- InAl₃Sb₃As (P3m1, #156), ε_biax = +1% in the (112̄0) plane: HSE calculated band gap 0.3 eV
- Cu2HgAl2S5 (Cm): MACE-MPA-0 (machine-learned potential) volume 20 Å³/atom
- Ag₄Au₅Cu (P2/m, #10): EAM (force field) shear modulus (Hill average) 35.39 GPa, Young's modulus (Hill average) 98.02 GPa, Poisson's ratio (Hill average) 0.385, longitudinal speed of sound in a polycrystal 3.543 km/s, transverse speed of sound in a polycrystal 1.534 km/s, elastic Debye temperature 203.3 K
- ZrPt₆Cu (P4/mmm, #123), pressure: 8 GPa: GGA-PBEsol reflectance at 589 nm 59.22 %, refractive index at 589 nm 4.505, extinction coefficient at 589 nm 3.726, refractive index at 193 nm 1.334, extinction coefficient at 193 nm 1.886
- Na2Li2CaBi2 (R-3m): r²SCAN hole mass (harmonic mean over directions) 0.197 m_e, shear modulus (Hill average) 19.75 GPa, Young's modulus (Hill average) 47.55 GPa, elastic constant C11 60.27 GPa, elastic constant C12 11.12 GPa
- Y₅Ga₄ (C2/m, #12): DFT-LDA density of states within about 0.2 eV of the Fermi level 0.774 states/eV per atom
- Mg₂TaO₃ (C2/m, #12): vdW-DF-C09 (remark: doubtful: it includes the strain energy of another functional's geometry) energy of formation -2.3 eV/atom
- indium sulfide (R3̄c, #167), -0.5% axial strain in the [112̄0] direction: GGA-PBEsol hole mass (harmonic mean over directions) 0.664 m_e, energy relative to the unstrained cell 0.140 meV/atom, uniaxial stress, positive in tension -0.385 GPa
- Sc₃BiSe₂ (Immm, #71), lattice fixed to that of Sc₃BiTe₂: GGA-PBEsol density of states within about 0.2 eV of the Fermi level 0.672 states/eV per atom
- TiRh (P4/mmm): r²SCAN volume 15 Å³/atom; vs measured: volume 14.60 Å³/atom (diffraction)
- PtSeO₄ (Cmcm, #63): evGW@r2SCAN calculated band gap 1.6 eV
- BiHf₅N₄ (C2/m, #12): PET-OMat-S (machine-learned potential) shear modulus (Hill average) 49.98 GPa, Young's modulus (Hill average) 136.3 GPa, Poisson's ratio (Hill average) 0.364, longitudinal speed of sound in a polycrystal 4.426 km/s, transverse speed of sound in a polycrystal 2.048 km/s, elastic Debye temperature 271.8 K